DFT-HSE06 run on cerium iron phosphide (CeFe₂P₂) [I4/mmm] finished: calculated bandgap = 0.0 eV
DFT (LDA) run on ZnS2C2O6F6 [R-3] finished: calculated bandgap = 5.9 eV
DFT-PBEsol run on Ni2Ga2Al, (11-20) film, about 8 Å thick (on the ordered crystal's own axes) finished: calculated bandgap = 0.0 eV
HSEsol run on AuCu3-type YbTl₃, (111) surface plane, 10.9 Å slab (remark: 4f levels left out) finished: calculated bandgap = 0.0 eV
HSEsol run on ruthenium cobalt nickel germanide (Ru₂CoNiGe₄) [Cm], (010) surface plane, 5.6 Å slab finished: calculated bandgap = 0.0 eV
HISS run on platinum dialuminide, (311) film, roughly 7 Å in thickness, outermost Al sites occupied by In finished: calculated bandgap = 0.0 eV
DFT-PBEsol run on RuSbAs [P2₁/c], (010) surface plane, 12.8 Å slab (remark: doubtful: the gap is so narrow that the bands may be crossed or inverted) finished: calculated bandgap = 0.1 eV
DFT-HSE06 run on intermetallic Rh₈Al [I4/mmm], (110) surface plane, 11.3 Å slab finished: calculated bandgap = 0.0 eV
DFT-HSE06 run on RuSn [Pm-3m], (110) surface, 18.1 Å film finished: calculated bandgap = 0.0 eV
HISS run on zinc cadmium telluride (Zn₂CdTe₃) [Cmc2₁] finished: calculated bandgap = 2.3 eV
DFT-HSE06 run on Cu₄Zn₂Ge₂S₄TeSe₃ [P1] finished: calculated bandgap = 1.0 eV
GLLB-SC run on lithium hexahydridoplatinate(IV) [Fm3̄m] finished: calculated bandgap = 4.8 eV
DFT-r2SCAN run on lutetium bismuth oxide (LuBiO₄) [P2/c], (001) surface plane, 10.8 Å slab finished: calculated bandgap = 1.3 eV
DFT (LDA) run on cadmium mercury telluride (CdHg₄Te₅) [I4̄m2] finished: calculated bandgap = 0.0 eV [experimental value: CdHg4Te5 (alloy, F-43m): band gap 0.15 eV (295 K, standard empirical value)]
DFT-HSE06 run on AgCd2AlS4 [I-42m] finished: calculated bandgap = 2.5 eV
DFT-HSE06 run on intermetallic Ta₇Mo [I4/mmm], (100) surface plane, 9.2 Å slab finished: calculated bandgap = 0.0 eV
DFT-HSE06 run on intermetallic WPd₃ [I4/mmm] finished: calculated bandgap = 0.0 eV
DFT-HSE06 run on In4SnTe5 [I4/mmm], (110) surface, 12.4 Å film finished: calculated bandgap = 0.0 eV
DFT-HSE06 run on La4AlSbSe2 [P2/m] finished: calculated bandgap = 0.0 eV
DFT-HSE06 run on lanthanum bismuth oxide (LaBiO₄) [C2/c], (001) surface plane, 8.3 Å slab finished: calculated bandgap = 2.4 eV
DFT (LDA) run on TiAgAl2 [P4mm], (110) surface, 6.3 Å film finished: calculated bandgap = 0.0 eV
DFT-HSE06 run on In₅N₂PAs₂ [Imm2] finished: calculated bandgap = 0.0 eV
DFT-HSE06 run on SnPb₅SeTe₅ [Pm] finished: calculated bandgap = 0.7 eV
r²SCANh run on sodium lithium oxide (NaLiO₂) [Cm] finished: calculated bandgap = 3.0 eV